Computed values

Experiment gives PbMoO4 (I41/a) a C33 of 95.2 GPa (experiment of Gabrielyan 1975), a C44 of 26.7 GPa (wulfenite, 298 K) and a C66 of 33.7 GPa (experiment of Coquin 1971). When wulfenite (lead molybdenum oxide) (space group #88) is calculated with revPBE, the elastic modulus C33 is 72.3 GPa, the elastic modulus C44 is 17.8 GPa and the elastic modulus C66 is 24.3 GPa.
In experiments on FeCr2O4 (Fd-3m), the C44 is 116.7 GPa (chromite, single crystal, 298 K). When ferrous chromite (space group #227) is calculated with PBE0, the elastic modulus C33 is 258 GPa, the elastic modulus C44 is 91.1 GPa and the elastic modulus C66 is 91.1 GPa.